DFT results

With DFT-r2SCAN, we obtain for Sc₂Mg₂Ag₂AuIn [P4̄m2, tetragonal] an average Bader charge of Sc of 1.53 e, an average Bader charge of Mg of 1.55 e, an average Bader charge of Ag of -1.30 e, an average Bader charge of Au of -2.10 e and an average Bader charge of In of -1.45 e. Calculations on LaPtSi₃ [I4mm, tetragonal] with DFT-r2SCAN yield a bulk modulus B0 of 124 GPa. Calculations on NbPtSe4 [Cm] with r²SCAN+rVV10 yield an unscreened intraband plasma energy of 2.14 eV, a minimum principal-axis bare plasma energy ħω_p,min of 1.08 eV, a lowest plasmon energy of 8.61 eV, a fraction of incident sunlight absorbed by an opaque specimen of 61 %, a luminous transmittance T_lum for a 10 nm thin film of 41 % and a hyperbolic spectral bandwidth Δ(ħω) of 0.01 eV. Calculations on SiO₂ [Cmcm, orthorhombic] with DFT-r2SCAN yield a V/N of 18 Å³/atom. As measured, SiO2 (P3221) has a volume of 12.58 Å³/atom (298 K, diffraction). Calculations on Cu₁₅Al₄Ge [P4/mmm, tetragonal] with DFT-r2SCAN yield a reflectivity at 450 nm of 48 %, a reflectivity at 550 nm of 52 %, a reflectivity at 633 nm of 82 % and a reflectivity at 650 nm of 83 %. With DFT-HSE06, we obtain for YCu₂O₄ [C2/c, monoclinic] a computed bandgap of 1.8 eV. Calculations on RuZn₄ [I4/m, tetragonal] with DFT-r2SCAN yield an average Bader charge of Ru of -0.63 e and an average Bader charge of Zn of 0.16 e. Calculations on NiIBr₄ [C2/c, monoclinic] with r²SCAN+U+rVV10 yield a magnetisation μ0M of 0.063 T and a spin polarisation at the Fermi level of 91 %.